Computed values

Copper-site rhenium (Re_Cu) in beta-CuCNS (R3m, no. 160) (1 in 8) was studied in GW (G0W0 from PBE), where its calculated width of the largest electronic gap close to EF equals 1.303 eV and its calculated energy separation between the highest filled and lowest empty states equals 1.303 eV. Experiment gives undoped CuCNS (beta, hexagonal (rhombohedral), R3m) a band gap of 3.6 eV (powder, UV-visible absorption).